Calculated properties

| Compound | Space group | Case | Method | Remark | Result | observed |
|---|---|---|---|---|---|---|
| hexagonal YAlO3 | - | - | r²SCAN | doubtful | relative energy vs. the Pm-3m polymorph -4.86 meV/atom | - |
| rhombohedral Ti2ZrTa2Si5 (titanium zirconium tantalum silicide) | R3m | - | GGA-PBE | - | theoretical density 6.601 g cm⁻³; average nearest-neighbor distance 2.572 angstrom; unit-cell parameter a 3.674 angstrom; c lattice constant 44.50 angstrom; mean distance between the zirconium site and the 6 closest atoms 2.682 angstrom | - |
| monoclinic HfTiO4 (hafnium titanium oxide) | C2 | -2% (001) biaxial strain | GGA-PBEsol | - | calculated minimum direct band gap 2.693 eV | - |
| orthorhombic SnS (tin sulfide) | Imm2 | +2.4% (010) biaxial strain | optB88-vdW | doubtful | mean atomic volume 27 Å³ per atom | unstrained SnS (Pnma): volume = 24.19 Å³/atom (diffraction) |